First-principles data

As measured, TiN (Fm-3m) has a shear modulus of 173 GPa (Brillouin scattering), a Young's modulus of 440 GPa, a C11 of 625 GPa (cubic) and a C12 of 165 GPa (cubic). Calculations on rock-salt TiN (Fm-3m) with optB88-vdW yield a density of states within about 0.2 eV of the Fermi level of 0.434 states/eV per atom, a mean Fermi velocity of 6.846 10⁵ m/s, a shear modulus (Hill average) of 190.3 GPa, a Young's modulus (Hill average) of 466.5 GPa, an elastic constant C11 of 597.3 GPa and an elastic constant C12 of 126.2 GPa.

Calculations on LuNi5 (P6/mmm) (-2.4% biaxial strain in the (11-20) plane) with revPBE yield a calculated band gap of 0.00 eV.

In the lab, NbLiO3 (R3c) shows a bulk modulus of 112 GPa. Calculations on ferroelectric NbLiO3 (R3c) with PBE yield a bulk modulus of 105 GPa.

Measurements on MgNaF3 (Pnma) find a volume of 11.15 Å³/atom (4 K, diffraction). Calculations on cubic MgNaF3 with r2SCAN yield a volume of 11.8 Å³ per atom.

With PBEsol, we obtain for NiMnF4 (Cmmm) (uniaxially strained by -2.4% along [100]) a net moment of 0.50 μB per atom.

As measured, unstrained CdS (sphalerite, F-43m) has a band gap of 2.42 eV (298 K). With HSE06, we obtain for zinc-blende CdS (F-43m) (-1.5% biaxial strain in the (001) plane, other dimensions held) a calculated band gap of 1.90 eV.

Calculations on W2S3Se (P-3m1) (+2.4% biaxial strain in the (0001) plane) with PBE+D3(BJ) yield a lowest optical phonon at the zone centre (negative if imaginary) of 18.02 cm⁻¹.

When HgSe (F-43m) is measured, the band gap is 0.0 eV (zero-gap material). Calculations on cinnabar-type HgSe (P3221) with HSE06 yield a calculated smallest direct gap of 1.120 eV.